DFT results

Compound  Space group  Case  Theory  Remark  Result  experiment
tetragonal Ta2Zr2Ru  I4/mmm  at the lattice parameters of Ta2Nb2Ru  HSE06 hybrid DFT  -  calculated energy gap 0.00 eV  -
monoclinic Cd3Ga3Sb3SeS2  Cm  -  HSE06 hybrid DFT  -  calculated energy gap 0.90 eV  -
NiZrF6  R-3  -  r2SCAN meta-GGA  without LO-TO splitting  highest-frequency Γ mode without LO–TO splitting 669 cm^-1  -
tetragonal Al4AsTe3  I4/mmm  -  DFT (PBEsol)  -  single-crystal elastic constant C33 114.0 GPa; single-crystal elastic constant C44 23.92 GPa; isotropic Poisson ratio (VRH) 0.292; polycrystalline longitudinal sound velocity 4.583 km/s; polycrystalline shear wave velocity 2.486 km/s; Debye temperature from elastic constants 291.9 K  -
Cs2NaZnF6  Fm-3m  at 4 GPa  HSEsol  -  lowest Γ-point phonon frequency excluding acoustic modes (imaginary reported as negative) -342.6 cm^-1  -
monoclinic SbNO  Cc  -  PET-OMAD-S (machine-learned potential)  -  mean atomic volume 20.3 Å³/atom  -
monoclinic KNa5H4F2  Cm  -  SevenNet-0 (machine-learned potential)  -  B0 21 GPa  -
orthorhombic VWP2  Pmc21  -  r2SCAN meta-GGA  -  room-temperature resistivity 69.9 μΩ cm  -
orthorhombic CaMg3O4  Cmmm  -  r2SCAN meta-GGA  -  calculated energy gap 4.94 eV  -
Mn3Si  Fm-3m  -1.2% uniaxial strain along [001]  vdW-DF-cx  -  calculated energy gap 0.00 eV  unstrained Mn3Si (Fm-3m): band gap 0 eV (a metal, no gap)
CaAl2S4  R-3m  -  evGW0@r2SCAN  -  calculated energy gap 3.67 eV  CaAl2S4 (Fddd): optical gap 4.83 eV (at 13 K, by optical absorption, on a single crystal)
trigonal vanadium(IV) telluride  P-3m1  applied [1-100]–[0001] shear of +2.4%  mBEEF  doubtful: the cells may be in different spin or electronic states, so their differences needn't come from the stated change  magnetization M 0.43 Bohr magnetons per atom  -
hexagonal AgCu2Sn2  P-6m2  -  r2SCAN meta-GGA  without LO-TO splitting  highest-frequency Γ mode without LO–TO splitting 203 cm^-1  -
orthorhombic ZnCd2S3  Cmc21  -  HSEsol  -  calculated energy gap 2.37 eV  -
rhombohedral La2Rh  R-3m  -  PET-MAD-S 1.6 (machine-learned potential)  -  mean atomic volume 31.4 Å³/atom  -
NaAlO2  P63/mmc  -  SCAN  doubtful  hole effective mass (harmonic mean over directions) 1.104 m_0  -
tetragonal HfZrTi2P2  I4mm  -  PET-OMat-S (machine-learned potential)  -  mean atomic volume 16.3 Å³/atom  -
chalcopyrite beryllium silicon nitride  -  under biaxial strain of -1.5% in the (100) plane  HSE06+BSE  -  refractive index at 589 nm including excitonic effects 2.171  -
tetragonal TiGeO4  I-4m2  -  HISS  -  calculated energy gap 4.95 eV  -
trigonal BaAlAs2O8  P-3m1  -  r2SCAN meta-GGA  -  ρ_calc 4.136 g/cm^3; average distance from each atom to its closest neighbor 1.791 Å; lattice parameter a 5.310 Å; unit-cell parameter c 7.268 Å; average distance from the As site to its 4 nearest neighbors 1.675 Å  -
InAlSb2  R3m  +1.6% uniaxial strain along [11-20]  r2SCAN meta-GGA  -  mean atomic volume 32.5 Å³/atom  -
rhombohedral Ba2OsBiO6  R-3  uniaxial strain ε = +0.75% along [1-100]  HSE06 hybrid DFT  not the ground state  magnetization M 0.30 Bohr magnetons per atom  -
rhombohedral Ge5STe4  R-3m  -  DFT-LDA  -  calculated energy gap 0.21 eV  -
tetragonal Zn4CdS3Se2  I4mm  -  DFT (PBEsol)  -  lowest Γ-point phonon frequency excluding acoustic modes (imaginary reported as negative) 31.32 cm^-1  -
Cd2Sb2O7  Fd-3m  -  r2SCAN+D3(BJ)-ATM  -  calculated minimum direct band gap 1.480 eV  -
orthorhombic Ag2CuAl3  Cmmm  -  DFT (PBEsol)  -  density of states within about 0.2 eV of the Fermi energy 0.377 states/eV per atom  -
tetragonal TaNbAu  P4/nmm  -  DFT-LDA  -  calculated energy gap 0.00 eV  -
monoclinic Cd4SO3  Cm  -  DFT (PBEsol)  -  ρ_calc 6.126 g/cm^3; average distance from each atom to its closest neighbor 2.231 Å; lattice parameter a 13.33 Å; unit-cell parameter b 3.788 Å; unit-cell parameter c 6.305 Å; β (conventional cell) 115.6 deg  -
monoclinic Al3P2As  Cm  -  HSE06 hybrid DFT  -  calculated minimum direct band gap 2.274 eV; hole effective mass (harmonic mean over directions) 0.348 m_0  -
red zinc diphosphide  -  +3% biaxial (001) strain at constant perpendicular cell length  r2SCAN meta-GGA  -  lowest Γ-point phonon frequency excluding acoustic modes (imaginary reported as negative) 58.05 cm^-1; mean high-frequency relative permittivity 8.977; zero-frequency electronic refractive index (directional average) 2.996  unstrained ZnP2 (P41212): refractive index 3.28 (single crystal, at 632.8 nm, in the basal plane, 293 K)
trigonal CuLuSe2  P3m1  -  r2SCAN meta-GGA  -  calculated energy gap 0.85 eV  -
rhombohedral GeSn8C  R3m  -  r2SCAN meta-GGA  -  density of states within about 0.2 eV of the Fermi energy 0.202 states/eV per atom  -